Calculations on CuNCO [P2₁/m, #11] (ε_biax = +1.5% in the (001) plane) with HSE06+D3 yield a length of lattice vector a of 3.565 Å, a b-axis length of 5.771 Å, a length of lattice vector c of 5.746 Å, a crystal density of 2.970 g cm⁻³, an average nearest-neighbor distance ⟨dNN⟩ of 1.357 Å and a shortest O–neighbor distance in the first coordination shell of 1.179 Å.
With r²SCAN, we obtain for Pb3CdSeTe3 [Cm] (+2% biaxial strain in the (001) plane) a length of lattice vector a of 15.11 Å, a b-axis length of 4.530 Å, a length of lattice vector c of 7.761 Å, a crystal density of 7.539 g cm⁻³, an average nearest-neighbor distance ⟨dNN⟩ of 3.024 Å and a shortest Cd–neighbor distance in the first coordination shell of 2.779 Å.
With HSE06, we obtain for Y₃GaO₆ [Cmc2₁, #36] a length of lattice vector a of 8.831 Å, a b-axis length of 11.09 Å, a length of lattice vector c of 5.392 Å, a crystal density of 5.442 g cm⁻³, an average nearest-neighbor distance ⟨dNN⟩ of 2.027 Å and a shortest Y–neighbor distance in the first coordination shell of 2.188 Å. As measured, it has a = 8.843, b = 11.098, c = 5.398 Å (powder, 295 K, X-ray diffraction, on the paper's own axes).
Calculations on Ba₂SrS₃ [P3̄m1, #164] with r²SCAN yield a length of lattice vector a of 4.449 Å, a length of lattice vector c of 10.93 Å, a crystal density of 4.063 g cm⁻³ and an average nearest-neighbor distance ⟨dNN⟩ of 3.131 Å.